Computed values

NaCo2Al9 (space group P6/mmm) by r²SCAN => formation energy -0.28 eV/atom
RbSn₃As₃ (space group Pnma, no. 62) by HSEsol => formation energy -0.29 eV/atom
SrMn₂F₆ (space group Pnma, no. 62) by r2SCAN+U => formation energy -3.38 eV/atom
3R-copper(I) chromite by r2SCAN+U+rVV10 => formation energy -1.76 eV/atom [observed: formation enthalpy -670.8 kJ/mol (delafossite 3R, powder, 298 K, third-law analysis of literature emf data with measured heat capacity)]
Te₂SeO₇ (space group Pmn2₁, no. 31) by HSE06+D3 => formation energy -0.83 eV/atom
MnGaAl₂ (space group I4/mmm, no. 139) by r²SCAN => formation energy -0.18 eV/atom
wurtzite boron monophosphide by r2SCAN+rVV10 => formation energy -0.48 eV/atom [observed: BP (cubic, F-43m): formation enthalpy -115.5 kJ/mol, or -0.5985 eV/atom (298 K)]
Sb3Te2 (space group R-3m) by r2SCAN+rVV10 => formation energy -0.05 eV/atom
TaNb₄C₄ (space group Cm, no. 8) by r²SCAN => formation energy -0.69 eV/atom
Sc2HfO5 (space group Pnma) by HSE => formation energy -3.56 eV/atom
MgAuSb (space group F-43m) by r²SCAN => formation energy -0.48 eV/atom
nickel digermanide (space group Cmce, no. 64) by r²SCAN => formation energy -0.09 eV/atom
G-phase Mg₆Ni₁₆Si₇ by r2SCAN+rVV10 => formation energy -0.53 eV/atom
SrBiO₃ (space group R3, no. 146) by r²SCAN => formation energy -1.96 eV/atom
RbLiMgO₂ (space group C2/m, no. 12), treated as non-magnetic by r²SCAN => formation energy -2.10 eV/atom
calcium monophosphide (space group P6̄2m, no. 189) by HSE06+D3 => formation energy -1.28 eV/atom
Tl₄SiS₄ (space group Cc, no. 9) by r²SCAN => formation energy -0.64 eV/atom
Fe₂Ga₂Se₅ (space group P3̄m1, no. 164) by r2SCAN+rVV10 => formation energy -0.48 eV/atom
YSe₃ (space group Cmcm, no. 63) by r2SCAN+D4 => formation energy -1.36 eV/atom
Mn₂FeCr₃O₈ (space group R3̄m, no. 166) by r2SCAN+U => formation energy -2.21 eV/atom
ScSe₃ (space group P2₁/m, no. 11) by vdW-DF-cx => formation energy -0.99 eV/atom
ScCuGe (space group P6̄2m, no. 189) by r²SCAN => formation energy -0.71 eV/atom
Zr₈Pd₃In (space group P4/mmm, no. 123) by r²SCAN => formation energy -0.43 eV/atom
CoSbSe (space group P2/m) by LDA => formation energy -0.32 eV/atom